First-principles data

formula & space group & case & functional & remark & result & experimental value \\
\hline
CN & Pnnm & at 8 GPa & r²SCAN & - & hole mass (harmonic mean over directions) 0.632 m_e & - \\
lanthanum bromide & No. 194 & - & PBEsol+D3(BJ) & - & calculated band gap 2.45 eV & LaBr3 (P63/m): optical gap 5.4 eV (10 K, synchrotron luminescence excitation spectra) \\
Pd$_{3}$Si$_{4}$ & No. 12 & (001) biaxial strain, ε = +1% & PET-OMat-S (machine-learned potential) & - & volume 16.1 Å³ per atom & - \\
PtHfGe & No. 189 & - & GGA-PBEsol & - & volume 16.6 Å³ per atom & - \\
Ni$_{2}$MgO$_{4}$ & No. 63 & cell parameters taken from MgTi$_{2}$O$_{4}$ & PBEsol+DMFT & - & calculated band gap 0.00 eV & - \\
MnCo3Al2 & P-3m1 & - & MS1 & - & density of states within about 0.4 eV of the Fermi level 0.404 states/eV per atom; spin polarisation near the Fermi level 56.69 %; largest spin moment on one atom 2.868 μB & - \\
Mo2W5 & R-3m & - & GGA-PBEsol & without LO-TO splitting & highest zone-center phonon 236 cm⁻¹ & - \\
TiRh5 & Cmmm & - & r²SCAN & - & lattice constant a 3.806 Å; lattice constant b 11.52 Å; lattice constant c 3.821 Å; density 11.15 g/cm³; mean distance to the nearest neighbour 2.685 Å & - \\
carbon dioxide phase I & - & - & SCAN+rVV10 & - & calculated smallest direct gap 7.462 eV & - \\
In$_{2}$NaAgTe$_{4}$ & No. 121 & - & PET-OMat-S+D3(BJ) (machine-learned potential) & - & elastic constant C44 7.33 GPa; Poisson's ratio (Hill average) 0.392; longitudinal speed of sound in a polycrystal 2.878 km/s; transverse speed of sound in a polycrystal 1.212 km/s; elastic Debye temperature 124.4 K & - \\
ScNi2 & Fd-3m & at 10 GPa & r2SCAN+rVV10 & - & volume 12.6 Å³ per atom & ScNi2 (Fd-3m) at ambient pressure: volume 13.72 Å³/atom (diffraction) \\
TaNbAu8Ag2 & P4/mmm & - & PET-OMat-S (machine-learned potential) & - & volume 17.8 Å³ per atom & - \\
tantalum diselenide & No. 166 & uniaxial [1$\bar{1}$00] strain of +1.6% & LDA & - & density of states within about 0.2 eV of the Fermi level 0.587 states/eV per atom; mean Fermi velocity 4.630 10⁵ m/s & - \\
RuFe$_{6}$Ge & No. 123 & - & GGA-PBEsol & - & volume 11.6 Å³ per atom & - \\
ZrCl2 & Fmm2 & - & r2SCAN+D3(BJ) & - & calculated smallest direct gap 1.533 eV & - \\
Sc$_{4}$AsSe$_{4}$ & No. 12 & - & r²SCAN & - & bulk modulus 64 GPa & - \\